r2SCAN meta-GGA predicts that HfZr2CN2 (space group Immm) (remark: doubtful: it includes the strain energy of another functional's geometry) has a formation energy of -1.75 eV/atom.
PBEsol+D3 predicts that defect chalcopyrite cadmium gallium selenide ((001) biaxial strain, ε = -1.5%) has a mean electron effective mass of 0.13 m_e. Experimentally, unstrained CdGa2Se4 (I-4) has an electron mass of 0.14 m_e (single crystal, 13 K, analysis of measured exciton spectra).
r2SCAN meta-GGA predicts that a two-dimensional crystal of HfSnS2Se2 (biaxially strained in plane by +3%) (remark: doubtful) has an electron affinity of 6.13 eV.
CHGNet 0.3.0 (machine-learned potential) gives rutile NbO2 (space group P42/mnm) a volume of 12.2 Å³/atom. As measured, NbO2 (I41/a) has a volume of 11.69 Å³/atom (diffraction).
DFT (PBE) gives SrTi2HfO6 (space group R32) a net magnetic moment of 0.16 μB/atom.
PBE+D3(BJ) gives platinum diarsenide (space group P-3m1) a density of states within about 0.2 eV of the Fermi level of 0.412 states/eV per atom and a mean Fermi velocity of 10.44 10⁵ m/s.
PET-MAD-S 1.6 (machine-learned potential) gives zinc sulfide (space group P6422) a volume of 17.7 Å³/atom. When ZnS (4-layer polytype, P63mc) is measured, the volume is 19.81 Å³/atom (diffraction).
DFT (PBEsol) gives BiMn2SbO6 (space group R3) (FM) a formation energy of -1.49 eV/atom.
PET-OMat-S (machine-learned potential) gives CaCdSn2 (space group P4/mmm) (+1.2% biaxial strain in the (001) plane) a lowest optical phonon at the zone centre (negative if imaginary) of 42.22 cm⁻¹.
r2SCAN meta-GGA predicts that AgCuSnBi (space group P3m1) has a volume of 22.4 Å³/atom.
r2SCAN+D3(BJ) predicts that In4SeS3 (space group P1) has a mean electron effective mass of 0.30 m_e.
r2SCAN meta-GGA predicts that In3AlO6 (space group R3) ((11-20) biaxial strain, ε = +1.5%) has a lattice constant c of 14.29 Å, a density of 6.598 g/cm³, a mean distance to the nearest neighbour of 2.001 Å, a shortest distance from In to its first shell of neighbours of 2.107 Å, a longest distance from In to its first shell of neighbours of 2.318 Å and a strain normal to the (11-20) plane of -1.226 %.
PET-OMAD-S (machine-learned potential) gives β-magnesium orthosilicate (-1% [001] uniaxial strain) a volume of 9.6 Å³/atom. In the lab, unstrained Mg2SiO4 (Imma) shows a volume of 9.61 Å³/atom (diffraction).
DFT (PBEsol) predicts that wurtzite GaAs (space group P63mc) has a shear modulus (Hill average) of 42.72 GPa, a Young's modulus (Hill average) of 106.4 GPa, an elastic constant C11 of 132.9 GPa, an elastic constant C12 of 45.29 GPa and an elastic constant C13 of 29.03 GPa. When GaAs (F-43m) is measured, the shear modulus is 48.7 GPa. When GaAs (zincblende, F-43m) is measured, the Young's modulus is 120 GPa.
revPBE gives Nb3W3PtAl (space group R3) a computed band gap of 0.00 eV.
r2SCAN meta-GGA gives In3AlN4 (space group Pm) ((001) biaxial strain, ε = -3%) a volume of 13.7 Å³/atom.